DFT results

Crystal	Space group	Method	Remark	E_f [eV per atom]	measured
CdSnBr6	#148	r²SCAN+rVV10	-	-1.03	-
CaTiNbIr2	#119	r²SCAN-L	-	-0.66	-
Na2TeSOF4	#8	WC	doubtful: it includes the strain energy of another functional's geometry	-1.79	-
BaPbO3	#74	MACE-MPA-0 (machine-learned potential)	-	-1.85	-
Zr5Ir	#65	DFT-PBEsol	-	-0.26	-
MoPt	#38	DFT-HSE06	-	-0.28	-
NbZrAg	#107	optPBE-vdW	-	0.06	-
marcasite-type OsP2	Pnnm	DFT (LDA)	doubtful: it includes the strain energy of another functional's geometry	-0.61	formation enthalpy = -33 kcal/mol (298 K)
HfTi3O8	P2/m	r²SCAN+D3(BJ)	-	-3.42	-
ordered Al0.75In0.25P0.25As0.25Sb0.5	#8	DFT-r2SCAN	-	-0.38	-
NaCu4P3	#166	DFT (LDA)	-	-0.03	-
Y2ScN2	#8	BLYP	doubtful: it includes the strain energy of another functional's geometry	-1.61	-
ordered InAs0.5Sb0.5	#160	DFT-PBEsol	-	-0.11	-
LuAuTe2	#166	DFT-PBEsol	-	-0.65	-
ZrMoTi2Si4	Pm	DFT-PBEsol	-	-0.73	-
TaSn3S4Se4	#156	rVV10	-	-0.29	-
CsAgSe	#194	DFT-PBEsol	-	-0.68	-
ordered Sn0.5Ge2.5Pb2	#160	DFT-HSE06	-	0.22	-
In2GaSe3	#12	HSE06+D3(BJ)	-	-0.60	-
ordered VTa0.5Nb0.5C2	#25	DFT-HSE06	-	-0.59	-
B2NP	R3m	DFT-r2SCAN	-	-0.34	-
Ba2LaRuO6	P-1	DFT-HSE06	not the ground state	-2.46	-
YTi3	#63	DFT-r2SCAN	-	0.23	-
Ca2TaNO3	#63	SCAN	doubtful: it includes the strain energy of another functional's geometry	-2.83	-
RbTaO3	#65	DFT-PBEsol	-	-2.67	-
Cr2MoRh9	#164	DFT-r2SCAN	-	-0.18	-
ordered Hf0.5Ti0.5Mn2	#216	AM05	-	-0.30	-
NaPbIrH6	P3m1	optB88-vdW	-	-0.21	-
Ga3AlNAs3	Pm	SOGGA11	-	-0.26	-
cubic perovskite BaMoO3	Pm-3m	WC	-	-2.50	formation enthalpy = -1228 kJ/mol (cubic perovskite, powder, 298.15 K, oxygen bomb calorimetry)
NaAgSe	#194	DFT-r2SCAN	-	-0.71	-
chalcopyrite ZnSiSb2	-	DFT-HSE06	-	-0.04	-